[LDA+U] Cu2O (space group Pn-3m), +0.75% uniaxial strain along [001]: atomic volume = 12.3 Å^3/atom [expt.: unstrained Cu2O (Pn-3m): volume = 12.97 Å³/atom (diffraction)]
[DFT (PBEsol)] Mn₃Co₃Ga₂N₂ (space group Pmmm), -2% biaxial strain in the (100) plane: total magnetic moment per atom = 0.17 μB/atom
[PBE+U] Na3ErV2O8 (space group P21/c): formation energy from the elements = -2.70 eV per atom
[revPBE] Al2AsSb (space group P-4m2): hole conductivity effective mass (directional harmonic mean) = 0.175 m_0, shear modulus (VRH average) = 33.26 GPa, Young's modulus (Voigt–Reuss–Hill average) = 82.90 GPa, C11 = 104.6 GPa, C12 = 20.04 GPa
[PBE+U] GdNiGe (space group Pnma): total magnetic moment per atom = 2.39 μB/atom
[DFT (PBEsol)] MgZnTe2 (space group Cm): atomic volume = 30.6 Å^3/atom
[DFT (PBEsol)] Mo₄GaSe₈ (space group F4̄3m), +0.8% biaxial strain in the (001) plane (remark: doubtful: the smearing may have much effect on the result): spin polarization around the Fermi energy = -20.68 %, maximum local spin moment = 0.169 μB
[DFT (PBE)] Ge₂Sn₃O₁₀ (space group Cmmm): formation energy from the elements = -1.57 eV per atom
[r2SCAN+D4] CaMg2Bi2 (space group P-3m1): calculated E_gap = 1.10 eV
[DFT (PBEsol)] AuAg₈In₂Sb (space group Amm2), +0.8% biaxial strain in the (001) plane: atomic volume = 18.4 Å^3/atom
[MACE-MPA-0 (machine-learned potential)] Ir₂PtCuAl₈ (space group C222), -1.2% uniaxial strain along [001]: ΔE vs. the undeformed cell = 1.287 meV/atom, applied uniaxial stress (σ > 0 for tension) = -2.167 GPa
[MACE-MPA-0+D3(BJ) (machine-learned potential)] Sr₂HfTiO₆ (space group Amm2), -2.4% biaxial strain in the (001) plane: ΔE vs. the undeformed cell = 16.04 meV/atom, mean biaxial stress (tension positive) = -8.405 GPa